First-principles data

YZn3P3 [P63/mmc, no. 194] was studied in DFT-HSE06, where its computed least direct gap equals 2.02 eV, its density equals 4.58 g/cm³ and its energy above competing phases equals -11 meV/atom. Within DFT-HSE06, LiZnInP2 [P-4m2, no. 115] is found to have a computed least direct gap of 1.74 eV. Within DFT-HSE06, CdSbS2Br [C2/m] is found to have a computed least direct gap of 2.38 eV. Within DFT-r2SCAN, tetragonal double perovskite Sr2CdWO6 is found to have a computed least direct gap of 3.57 eV. Within DFT-HSE06, Sr2HgWO6 [P21/c] is found to have a computed least direct gap of 3.37 eV. Within r2SCAN+U, Cs2Ni(PO4)(OH) [Cc] is found to have a computed least direct gap of 4.04 eV. Magnéli phase V6O11 was studied in r2SCANh, where its computed least direct gap equals 0.34 eV and its density equals 4.71 g/cm³. chalcopyrite CuBS2 was studied in DFT-HSE06, where its computed least direct gap equals 2.74 eV. Measurements on it find an optical gap of 3.61 eV (at an unstated temperature, by diffuse reflectance, on a powder).